Computed values

When ScNbInC (P-6m2) is calculated with PBE (remark: doubtful: it includes the strain energy of another functional's geometry), the ΔEf is -0.6 eV/atom.

We ran LDA on chromic anhydride (No. 40) (remark: doubtful) and found that its direction-averaged hole mass mh (harmonic mean) is 2.136 m₀.

We ran rVV10 on PbSiCTe (No. 160) and found that its atomic volume is 27 A^3/atom.

When ZnS (F-43m) is measured, the volume is 19.84 Å³/atom (diffraction). When zinc-blende ZnS (F-43m) is calculated with Stillinger-Weber (force field), the atomic volume is 20 A^3/atom.

We ran SevenNet-0 (machine-learned potential) on GaAlNP (P-6m2) and found that its Hill-averaged shear modulus GH is 22.90 GPa, its VRH-averaged elastic modulus E is 64.39 GPa, its C11 is 188.7 GPa, its C12 is 178.7 GPa, its C13 is 51.58 GPa and its C33 is 148.3 GPa.

We ran LDA on ScGaAl2O6 (No. 146) and found that its calculated energy band gap is 4.1 eV.

When WTi3O8 (No. 21) is calculated with LDA, the largest atomic spin magnetic moment is 0.333 μ_B.

When KLaZrO4 (No. 129) is calculated with MACE-MPA-0 (machine-learned potential) (remark: without LO-TO splitting), the highest-frequency Γ mode without LO–TO splitting is 778 cm⁻¹.